Computed values

Compound & Symmetry & System & Functional & Remark & Longitudinal sound speed in the polycrystalline material [km/s] & Transverse wave speed c$_T$ in a polycrystalline solid [km/s] & Debye temperature from elastic constants [K] & experiment \\
\hline
L12 VPd$_3$ & - & - & DFT-PBE & not the ground state & 5.291 & 2.831 & 383.4 & VPd3 (I4/mmm): longitudinal speed of sound 5.14 km/s (by ultrasonic measurement, on a polycrystal), transverse speed of sound 2.66 km/s (by ultrasonic measurement, on a polycrystal) \\
full-Heusler Ru$_2$HfSn & - & - & MACE-MPA-0 (machine-learned potential) & - & 5.372 & 2.913 & 380.5 & - \\
Rb$_4$SnS$_4$ & P-43m & - & PET-MAD-S 1.6 (machine-learned potential) & - & 3.194 & 1.896 & 192.9 & - \\
double perovskite Ba$_2$NiWO$_6$ & - & - & MACE-MPA-0 (machine-learned potential) & - & 5.386 & 3.005 & 415.3 & - \\
Au2Bi & Fd-3m & - & PET-MAD-S 1.6 (machine-learned potential) & - & 3.000 & 1.089 & 132.1 & Debye temperature 153 K (cubic Laves phase, single crystal, calorimetric, low-temperature heat capacity) \\
rock-salt LaN & Fm-3m & - & DFT (LDA) & - & 5.808 & 3.279 & 414.4 & Debye temperature 300 K (B1, calorimetric, computed per mole of metal atoms only, low-temperature specific heat) \\
L12 MnZn3 & Pm-3m & on the lattice of VZn3 & SevenNet-l3i5 (machine-learned potential) & - & 4.187 & 1.811 & 252.3 & - \\
YBO3 & Pm-3m & - & MACE-MPA-0 (machine-learned potential) & - & 8.685 & 5.069 & 817.4 & - \\
GaPt7 & Fm-3m & - & MACE-MPA-0 (machine-learned potential) & - & 4.060 & 1.776 & 239.6 & - \\
PtCoSi & F-43m & - & PET-OMat-S (machine-learned potential) & - & 5.004 & 2.414 & 335.6 & - \\
InB3P4 & P-43m & on the lattice of GaB3P4 & DFT-PBE & doubtful & 8.065 & 4.405 & 609.7 & - \\
Fe$_3$RhN & Pm-3m & - & PET-OMat-S (machine-learned potential) & - & 4.896 & 2.395 & 357.4 & - \\
cubic ZnTe & - & - & MACE-MPA-0 (machine-learned potential) & - & 3.702 & 1.955 & 209.7 & longitudinal speed of sound 3.8 km/s (298 K), Debye temperature 230 K (calorimetric, low-temperature heat capacity) \\
Mo$_6$IrPt & Pm-3 & - & MACE-MPA-0 (machine-learned potential) & - & 5.516 & 2.383 & 321.5 & - \\
RbTaF$_3$ & Pm-3m & on the lattice of RbVF3 & MACE-MPA-0 (machine-learned potential) & - & 3.564 & 2.123 & 280.2 & - \\
RuGe & Pm-3m & on the lattice of RuSi & DFT-PBEsol & - & 6.781 & 3.363 & 486.7 & - \\
GaAl$_3$N$_2$P$_2$ & Pm & - & DFT-PBE & - & 7.964 & 4.503 & 601.9 & - \\
Mg2Si & Fm-3m & - & PET-OMat-S (machine-learned potential) & - & 7.869 & 4.818 & 569.5 & Debye temperature 578 K (from elastic constants, from measured elastic constants) \\
cubic perovskite BaZrO$_3$ & - & started as Pm-3m & MACE-MPA-0 (machine-learned potential) & - & 6.654 & 3.789 & 503.7 & Debye temperature 544 K (from elastic constants, ultrasonic pulse echo) \\
YHg & R-3m & - & DFT (LDA) & - & 3.333 & 1.623 & 183.8 & - \\
L12 PdCu$_3$ & - & - & EAM (force field) & - & 4.123 & 1.802 & 259.9 & PdCu3 (Fm-3m): Debye temperature 323 K (calorimetric, disordered) \\
alpha-CsSnI$_3$ & - & - & DFT-PBEsol & - & 2.555 & 1.361 & 125.8 & - \\
NaTl-type LiZn & Fd-3m & - & PET-OMAD-S (machine-learned potential) & - & 4.409 & 2.528 & 348.0 & - \\
fluorite-type SrCl$_2$ & Fm-3m & - & SevenNet-0 (machine-learned potential) & - & 4.380 & 2.258 & 244.4 & longitudinal speed of sound 4.152 km/s (fluorite, single crystal, 300 K, isotropic Hill average from single-crystal elastic constants, ultrasonic pulse), transverse speed of sound 2.25 km/s (195 K, orientational average), Debye temperature 235.7 K (fluorite, 300 K, from elastic constants, from Hill average velocities, pulse ultrasonic elastic constants) \\